L12 Pd3Ti was studied in GGA-PBEsol (remark: without LO-TO splitting), where its maximum zone-center phonon frequency (no LO-TO splitting) equals 220 cm-1.
Within MEAM (force field), omega-phase Ti (at 4 GPa) (remark: without LO-TO splitting) is found to have a maximum zone-center phonon frequency (no LO-TO splitting) of 266 cm-1.
Heusler InPd2Sc (space group Fm-3m) was studied in GGA-PBEsol (remark: without LO-TO splitting), where its maximum zone-center phonon frequency (no LO-TO splitting) equals 214 cm-1.
trigonal Ni-Ga compound NiGa2 (space group P-3m1) was studied in GGA-PBE (remark: without LO-TO splitting), where its maximum zone-center phonon frequency (no LO-TO splitting) equals 234 cm-1.
magnesite (MgCO3) was studied in PET-OMAD-S (machine-learned potential) (remark: without LO-TO splitting), where its maximum zone-center phonon frequency (no LO-TO splitting) equals 1434 cm-1. When it is measured, the highest zone-centre phonon is 1446 cm⁻¹ (single crystal, Raman).
MgCu2-type Pd2Ba was studied in PET-OMAD-S (machine-learned potential) (remark: without LO-TO splitting), where its maximum zone-center phonon frequency (no LO-TO splitting) equals 192 cm-1.
Within GGA-PBEsol, hexagonal sodium niobium selenide NaNbSe2 (space group P6_3/mmc) (remark: without LO-TO splitting) is found to have a maximum zone-center phonon frequency (no LO-TO splitting) of 315 cm-1.
A15-type V3Ge was studied in GGA-PBEsol (remark: without LO-TO splitting), where its maximum zone-center phonon frequency (no LO-TO splitting) equals 278 cm-1.
Within SevenNet-0 (machine-learned potential), trigonal VTa2CN2 (space group P3m1) (remark: without LO-TO splitting) is found to have a maximum zone-center phonon frequency (no LO-TO splitting) of 591 cm-1.
C15 NaPt2 (space group Fd-3m) was studied in PET-OMAD-S (machine-learned potential) (remark: without LO-TO splitting), where its maximum zone-center phonon frequency (no LO-TO splitting) equals 250 cm-1.
alpha-CaF2 was studied in DFT-LDA (remark: without LO-TO splitting), where its maximum zone-center phonon frequency (no LO-TO splitting) equals 339 cm-1. In experiments on CaF2 (Fm-3m), the highest zone-centre phonon is 323 cm⁻¹ (fluorite, single crystal, 300 K, Raman spectroscopy).
Within GGA-PBEsol, cubic Ni-Ag-Al compound NiAg2Al (space group F-43m) (remark: without LO-TO splitting) is found to have a maximum zone-center phonon frequency (no LO-TO splitting) of 233 cm-1.
Within PET-OMAD-S (machine-learned potential), chalcopyrite GaAgS2 (space group I-42d) (remark: without LO-TO splitting) is found to have a maximum zone-center phonon frequency (no LO-TO splitting) of 349 cm-1. In the lab, it shows a highest zone-centre phonon of 368.3 cm⁻¹ (E(TO) mode).
Within PET-OMAD-S (machine-learned potential), monoclinic niobium phosphide NbP2 (space group C2/m) (remark: without LO-TO splitting) is found to have a maximum zone-center phonon frequency (no LO-TO splitting) of 396 cm-1.
trigonal hafnium vanadium nitride Hf2VN3 (space group P-3m1) was studied in GGA-PBEsol (remark: doubtful; without LO-TO splitting), where its maximum zone-center phonon frequency (no LO-TO splitting) equals 568 cm-1.
Within GGA-PBEsol, orthorhombic indium aluminum antimonide In2AlSb3 (space group Imm2) (remark: without LO-TO splitting) is found to have a maximum zone-center phonon frequency (no LO-TO splitting) of 300 cm-1.
Within GGA-PBEsol, MgZn2Se3 (space group I-4m2) (remark: without LO-TO splitting) is found to have a maximum zone-center phonon frequency (no LO-TO splitting) of 320 cm-1.
trigonal indium gallium aluminum phosphide InGaAlP3 (space group P3m1) was studied in GGA-PBEsol (remark: without LO-TO splitting), where its maximum zone-center phonon frequency (no LO-TO splitting) equals 435 cm-1.
Within PET-OMAD-S (machine-learned potential), xenotime YPO4 (space group I41/amd) (remark: without LO-TO splitting) is found to have a maximum zone-center phonon frequency (no LO-TO splitting) of 1028 cm-1. Experimentally, it has a highest zone-centre phonon of 1056 cm⁻¹ (295 K, micro-Raman).
Within GGA-PBEsol, cubic beryllium telluride BeTe (space group F-43m) (remark: without LO-TO splitting) is found to have a maximum zone-center phonon frequency (no LO-TO splitting) of 473 cm-1. Experimentally, BeTe (F-43m) has a highest zone-centre phonon of 461 cm⁻¹ (film, Raman scattering).
Within GGA-PBEsol, tetragonal Ir-Pt-Al compound IrPtAl2 (space group P4/mmm) (remark: without LO-TO splitting) is found to have a maximum zone-center phonon frequency (no LO-TO splitting) of 397 cm-1.
tetragonal yttrium tantalum oxide YTaO4 (space group I4_1/amd) was studied in GGA-PBEsol (remark: without LO-TO splitting), where its maximum zone-center phonon frequency (no LO-TO splitting) equals 920 cm-1. As measured, YTaO4 (M fergusonite (monoclinic)) has a highest zone-centre phonon of 825 cm⁻¹ (Raman-active modes only, Raman spectroscopy).
half-Heusler LiZnAs (space group F-43m) (-2% biaxial strain in the (001) plane) was studied in GGA-PBEsol (remark: without LO-TO splitting), where its maximum zone-center phonon frequency (no LO-TO splitting) equals 352 cm-1.
rhombohedral CaCN2 (space group R-3m) (at 10 GPa) was studied in GGA-PBEsol (remark: without LO-TO splitting), where its maximum zone-center phonon frequency (no LO-TO splitting) equals 2133 cm-1. Experiment gives CaCN2 (R-3m) at ambient pressure a highest zone-centre phonon of 2031 cm⁻¹ (powder, IR absorption).
zinc-blende AlAs (-3% uniaxial strain along [111]) was studied in GGA-PBEsol (remark: without LO-TO splitting), where its maximum zone-center phonon frequency (no LO-TO splitting) equals 364 cm-1. In the lab, unstrained AlAs (zinc blende, F-43m) shows a highest zone-centre phonon of 363 cm⁻¹ (Raman).
Within SevenNet-0 (machine-learned potential), tetragonal Ta-Rh-Cu compound Ta2RhCu (space group I4/mmm) (remark: without LO-TO splitting) is found to have a maximum zone-center phonon frequency (no LO-TO splitting) of 210 cm-1.
Na3As-type Na3P (+2% biaxial strain in the (0001) plane) was studied in GGA-PBEsol (remark: without LO-TO splitting), where its maximum zone-center phonon frequency (no LO-TO splitting) equals 227 cm-1.
Within GGA-PBEsol, HfNbC2 (space group R-3m) (on the lattice of HfZrC2) (remark: without LO-TO splitting) is found to have a maximum zone-center phonon frequency (no LO-TO splitting) of 636 cm-1.
Within GGA-PBEsol, cubic BN (space group F-43m) (-3% biaxial strain in the (001) plane) (remark: without LO-TO splitting) is found to have a maximum zone-center phonon frequency (no LO-TO splitting) of 1113 cm-1. In experiments on unstrained BN (F-43m), the highest zone-centre phonon is 1054 cm⁻¹.
griceite (LiF) was studied in GGA-PBE (remark: without LO-TO splitting), where its maximum zone-center phonon frequency (no LO-TO splitting) equals 280 cm-1. As measured, LiF (Fm-3m) has a highest zone-centre phonon of 305.2 cm⁻¹.
beta-Sn (space group I4_1/amd) was studied in DFT-LDA (remark: without LO-TO splitting), where its maximum zone-center phonon frequency (no LO-TO splitting) equals 135 cm-1. When it is measured, the highest zone-centre phonon is 126.6 cm⁻¹ (β-Sn, Γ5 mode, zero-pressure value of fit to pressure data, Raman spectroscopy).
Within r²SCAN, hexagonal tungsten vanadium nitride WVN2 (space group P-6m2) (remark: without LO-TO splitting) is found to have a maximum zone-center phonon frequency (no LO-TO splitting) of 633 cm-1.